We ran PBEsol on the (001) face of CrCo₂ intermetallic in I4/mmm, no. 139 (10.3 Å slab) (remark: doubtful) and found that its γ_surf is 3.1 J m⁻². When YScInN3 in Imm2 is calculated with PBE, the electron band mass is 0.40 m_0. When the (11-20) face of C2 Si1 Zr1 in R3m, no. 160 (8.2 Å slab) is calculated with PBEsol, the ionization potential (IP) is 3.7 eV. We ran r2SCAN on the (110) face of chalcopyrite copper gallium disulfide in I-42d, no. 122 (3.8 Å slab) and found that its calculated lowest direct band-gap energy E_dir is 2.660 eV. Experimentally, bulk CuGaS2 (chalcopyrite, I-42d) has a band gap of 2.5 eV. When a (100) film of ThAgPO (about 8 Å thick (on the ordered crystal's own axes), with Hf for the outermost Th) is calculated with HSE06, the ionization potential (IP) is 4.3 eV. When kesterite Ag₂ZnSiSe₄ is calculated with optB88-vdW (remark: doubtful), the harmonic mean of the directional hole effective masses is 0.281 m_0. When Ca4HfZr3Te12 in P-1 is calculated with PET-MAD-S 1.6 (machine-learned potential), the E_f is -1.3 eV/atom. When hexagonal gallium(III) nitride is calculated with vdW-DF-cx, the calculated lowest direct band-gap energy E_dir is 1.959 eV. When GaN (P63mc) is measured, the band gap is 3.4 eV (wurtzite, optical). When the (100) face of C2 Ge1 Si3 in I-4m2, no. 119 (6.5 Å slab) is calculated with PBE, the work function is 4.7 eV. When a slab cut parallel to the (010) plane of scandium indium aluminum nitride (ScIn₂AlN₄) (roughly 8 angstroms thick, using the ordered phase's crystallographic axes) is calculated with HSEsol, the E_vac − E_CBM is 3.4 eV. When an atomically thin sheet of S1 Se1 Zr1 in Cm, no. 8 (layer count 2) is calculated with r2SCAN (remark: doubtful), the ionization potential (IP) is 6.3 eV. We ran PBE on Si2GeN4 in Fd-3m and found that its crystal density is 4.879 g/cm^3, its mean distance to the closest neighbouring atom is 1.888 Å, its a-axis lattice constant is 7.954 Å, its average nearest-neighbor distance around Si (CN = 4) is 1.900 Å and its average nearest-neighbor distance around Ge (CN = 4) is 1.884 Å.